First-principles data

Task: estimate the DFT (PBEsol) result for a Ti$_{4}$Zn$_{2}$O(100) slab [C2/m].
Answer: E$_{vac}$ − E$_{F}$ 4.22 eV

Task: estimate the DFT (r2SCAN) result for celestine (SrSO4) [Pnma].
Answer: volume per atom 12.8 Å³ per atom
Experimentally, it has a volume of 12.83 Å³/atom (diffraction).

Task: estimate the vdW-DF-cx result for GeAs$_{2}$Se$_{4}$ [R-3m].
Answer: volume per atom 22.2 Å³ per atom

Task: estimate the r2SCAN+rVV10 result for Cd$_{3}$BeSe$_{4}$ [I-42m].
Answer: K$_{0}$ 60 GPa

Task: estimate the an optimally tuned hybrid with spin-orbit coupling result for 3R-molybdenum disulfide.
Answer: computed E$_{g}$ 1.28 eV

Task: estimate the DFT (r2SCAN) result for a ZnMo$_{2}$O$_{4}$(110) slab [Ima2].
Answer: E$_{vac}$ − E$_{F}$ 3.26 eV

Task: estimate the DFT (PBEsol) result for DyAg2In [Fm-3m].
Answer: formation energy from the elements -0.42 eV/atom

Q: What does DFT (r2SCAN) give for BaGeTeO$_{6}$ [P312]?
A: The volume per atom is 14.7 Å³ per atom.

Q: What does r2SCAN+rVV10 give for MgHgZn2S4 [I-42m]?
A: The density is 4.67 g/cc, the energy relative to the most stable decomposition products is 40 meV per atom and the cohesive energy is 3.20 eV/atom.

Task: estimate the DFT (r2SCAN) result for olivine-type Mg$_{2}$SnSe$_{4}$.
Answer: volume per atom 25.4 Å³ per atom

Q: What does r2SCAN+rVV10 give for Ca3Pd2Bi3 [Cmcm]?
A: The density is 7.68 g/cc, the energy relative to the most stable decomposition products is 24 meV per atom, the cohesive energy is 3.72 eV/atom and the Fermi-level density of states is 0.31 per eV per atom.

Task: estimate the DD-r2SCANH with spin-orbit coupling result for K2ZnGe2O6 [C2221].
Answer: computed E$_{g}$ 6.91 eV

Q: What does r2SCAN+rVV10 give for CaZn5 [P6/mmm]?
A: The A({0001})/A$_{total}$ from the Wulff construction is 6.8 %.

Task: estimate the DFT (r2SCAN) result for a Nb$_{3}$Zn$_{3}$N(111) slab [Fd-3m] (remark: on the Zn side of (111), next to Nb).
Answer: activation barrier E$_{a}$ for H$_{2}$(ads) dissociation calculated with the r2SCAN functional 0.01 eV and r2SCAN saddle-point energy for H$_{2}$ dissociation -0.67 eV

Task: estimate the DD-RSH-CAM with spin-orbit coupling result for rhombohedral lanthanum tungsten nitride.
Answer: computed DD-RSH-CAM direct–fundamental gap difference E$_{g}$,dir − E$_{g}$ 0.26 eV

Q: What does hybrid DFT (HSE06) give for Sc$_{2}$GeTe$_{4}$ [C2/m]?
A: The computed E$_{g}$ (direct) is 1.27 eV, the computed E$_{gap}$ with SO coupling is 0.64 eV, the density is 5.34 g/cc and the energy relative to the most stable decomposition products is 45 meV per atom.